Simulation summary

Within PBE, strontium titanium oxide (SrTiO3) [No. 160] (+2.25% biaxial (11-20) strain at constant perpendicular cell length) (remark: doubtful: the cells may differ in a second way, such as a distortion that only some of them made, so their differences needn't come from the stated change) is found to have a strain energy of 10.44 meV/atom.
Within LDA, the V-Zn-Al compound VZn2Al [No. 123] ((100) in-plane biaxial strain of -1%) is found to have a lowest zone-center optical phonon frequency (negative if imaginary) of 171.8 cm-1.
Within PBE, Cs2Na2O5Sb2 [No. 8] is found to have a unit cell dimension a of 10.67 Å, a b-axis length of 6.820 Å, a c-axis lattice parameter of 7.829 Å, a crystallographic density D_x of 3.710 g/cm³, an average nearest-neighbour interatomic distance of 2.195 Å and a lattice parameter β (conventional cell) of 93.08 degrees.
strontium tin oxide (SrSnO3) [No. 74] was studied in PBEsol, where its atomic volume equals 13.3 Å³ per atom. Measurements on SrSnO3 (Pnma) find a volume of 13.07 Å³/atom (diffraction).
Within HSE06@PBE, Ru4GeSi3 [R3] (+2.4% uniaxial strain along [0001]) (remark: doubtful: the step to a band edge, which was taken from another method's bands, may not hold here) is found to have a calculated VBM–CBM gap of 0.25 eV.
Within rVV10, Re2S2SeTe [P3m1] is found to have a crystallographic density D_x of 8.441 g/cm³, an average nearest-neighbour interatomic distance of 2.528 Å, a unit cell dimension a of 3.387 Å, a c-axis lattice parameter of 25.47 Å and a mean bond length between the Re site and its 6 nearest neighbours of 2.542 Å.
A 2D slab of chromium selenide (Cr3Se4) was studied in LDA, where its magnetic moment per atom equals 1.42 μB per atom.
Within r2SCAN+rVV10, lead zirconium titanium oxide (Pb2ZrTiO6) [No. 25] (remark: doubtful) is found to have an electron effective mass of 1.21 m_e.
Within PBEsol, ordered Al0.5Ga1.5O3 [No. 8] is found to have a shortest center-to-vertex distance in the O coordination polyhedron of 1.835 Å and a maximum first-shell O–neighbour separation r_max of 2.067 Å.
Within PBE, O5SbTa [No. 107] is found to have a calculated VBM–CBM gap of 1.30 eV.
ordered Ta0.75Nb0.25S2 [No. 25] ((010) in-plane biaxial strain of +1%) was studied in optB88-vdW, where its calculated VBM–CBM gap equals 0.00 eV.
HfVO4 [Pc] (-3% biaxial strain in the (001) plane, other dimensions held) was studied in r2SCAN, where its magnetic moment per atom equals 0.17 μB per atom.
the Co-Ni-Cu compound CoNi2Cu2 [No. 160] ((0001) in-plane biaxial strain of -1.5%) was studied in r2SCAN, where its density of states within about 0.2 eV of the Fermi energy equals 0.773 states/eV per atom, its DOS spin polarization near E_F equals -58.69 %, its maximum site-projected spin moment equals 1.978 μB, its strain energy equals 7.002 meV/atom and its direction-averaged in-plane stress σ_ip (positive for tension) equals -7.078 GPa.
zirconium niobium nitride (ZrNb7N8) [No. 47] was studied in PBEsol, where its atomic volume equals 10.6 Å³ per atom.
HfTaSi [Amm2] was studied in PBE, where its density of states within about 0.2 eV of the Fermi energy equals 0.709 states/eV per atom.
Within MACE-MPA-0 (machine-learned potential), c-BP ((001) in-plane biaxial strain of +1.5%) is found to have an atomic volume of 11.8 Å³ per atom. When unstrained BP (F-43m) is measured, the volume is 11.77 Å³/atom (diffraction).
the Fe-Ni compound Fe3Ni5 [No. 25] ((001) in-plane biaxial strain of -0.5%) was studied in MEAM (force field), where its atomic volume equals 11.3 Å³ per atom.
HgSnSeTe [P-6m2] was studied in SCAN, where its density of states within about 0.2 eV of the Fermi energy equals 0.299 states/eV per atom.
Within SevenNet-l3i5 (machine-learned potential), HfTiO2 [P-6] is found to have an incompressibility of 218 GPa.
Within PBE+U, Co4TlGaO7 [P63/mmc] is found to have a magnetic moment per atom of 0.00 μB per atom.
Cd3Se2Te [No. 156] was studied in B3LYP, where its calculated lowest direct bandgap equals 1.136 eV.
Within PBEsol, Mg3ZnS4 [Pm-3m] is found to have a formation energy of -1.25 eV per atom.
Within Stillinger-Weber (force field), Cd7S3Se2Te2 [No. 44] ((010) in-plane biaxial strain of +0.5%) is found to have an atomic volume of 28.2 Å³ per atom.
Within PBE, scandium manganese iron oxide (Sc2MnFeO6) [No. 146] (remark: not the ground state) is found to have a magnetic moment per atom of 0.70 μB per atom.
L12 AgPt3 [No. 221] was studied in PBEsol, where its lowest zone-center optical phonon frequency (negative if imaginary) equals 125.1 cm-1.
zirconium tantalum carbide (ZrTaC2) [No. 123] was studied in PBE, where its density of states within about 0.2 eV of the Fermi energy equals 0.281 states/eV per atom, its average band velocity magnitude at E_F equals 7.541 10⁵ m/s, its G_VRH equals 205.7 GPa, its Young's modulus (Voigt–Reuss–Hill average) equals 495.1 GPa, its single-crystal elastic constant C11 equals 531.2 GPa and its single-crystal elastic constant C12 equals 177.0 GPa.
Within HSE06, ordered Sc0.5In0.5N [No. 123] is found to have a calculated VBM–CBM gap of 1.07 eV.
Within PBEsol, TiSi2O6 [C2] (+2% uniaxial strain along [010]) (remark: doubtful) is found to have an electron effective mass of 4.77 m_e.
Within GW (G0W0@PBEsol), CaF2Na2O [No. 123] ((001) in-plane biaxial strain of +1%) is found to have a calculated VBM–CBM gap of 4.63 eV.
Ni3SeO6 [R3] was studied in PET-OMat-S (machine-learned potential) (remark: not the ground state), where its incompressibility equals 160 GPa.
RhCoCuNi [C2] was studied in PBEsol, where its density of states within about 0.4 eV of the Fermi energy equals 1.324 states/eV per atom, its DOS spin polarization near E_F equals -47.47 % and its maximum site-projected spin moment equals 1.866 μB.
L12 MnNi3 [No. 221] was studied in PBE (remark: doubtful), where its average band velocity magnitude at E_F equals 2.638 10⁵ m/s.